[HSE06] AgCu₂VSe₄ (P4̄2m): calculated minimum direct band gap = 1.953 eV
[HSE06] rhombohedral double perovskite Ba₂BiTaO₆, under 15 GPa pressure: calculated energy band gap = 3.28 eV; vs expt.: Ba2BiTaO6 (R-3): band gap 3.2 eV (film, 40 nm, optical absorption)
[SevenNet-l3i5 (machine-learned potential)] SrAu4ZnIn (I-4m2): volume = 21.0 Å3/atom
[PET-OMat-S (machine-learned potential)] MgY₂Rh₂ (Immm), under 1.5 GPa pressure: lowest optical-branch frequency at the BZ center (negative for an imaginary mode) = 105.5 cm^-1
[PET-OMat-S+D3(BJ) (machine-learned potential)] Ga₂NAs (P3m1): volume = 16.8 Å3/atom
[r²SCAN] NaYRuH6 (F-43m) (remark: without LO-TO splitting): top zone-centre optical mode = 1893 cm^-1
[r²SCAN+rVV10] AlGeTe₃ (P3̄1m): volume = 29.9 Å3/atom
[PET-MAD-S 1.6+D3(BJ) (machine-learned potential)] HgZn2SeTe2 (Imm2), +1% uniaxial strain along [010], other dimensions held (remark: without LO-TO splitting): top zone-centre optical mode = 198 cm^-1